DFT results

HSE06@PBE gives KSbF6 in Fm-3m (+1.5% uniaxial strain along [001]) a calculated lowest direct bandgap of 7.815 eV. Measurements on Xe (fcc, Fm-3m) find a band gap of 9.3 eV. GLLB-SC predicts that Xe in Im-3m has a calculated lowest direct bandgap of 10.85 eV. TASK predicts that CI4 in I-42m (under uniaxial strain of +1.6% in the [110] direction) has a calculated lowest direct bandgap of 1.804 eV. TPSSh predicts that Ga2B2P3Sb in R3m has a calculated lowest direct bandgap of 1.228 eV. In the lab, SiO2 (P42/mnm) shows an optical gap of 8.75 eV (single crystal, 290 K, optical absorption threshold). TASK predicts that keatite (SiO2) has a calculated lowest direct bandgap of 8.643 eV. Measurements on unstrained InAgSe2 (chalcopyrite, I-42d) find a band gap of 1.2 eV (298 K). PBE0 gives tetragonal InAgSe2 ((110) plane strained biaxially by -0.5%) a calculated lowest direct bandgap of 1.573 eV. TPSSh predicts that LaCuSeSO8 in P3m1 has a calculated lowest direct bandgap of 1.631 eV. HSE06+D3 predicts that C28H12F4N4O2S2 in P-1 (pressurized to 3 GPa) has a calculated lowest direct bandgap of 0.819 eV.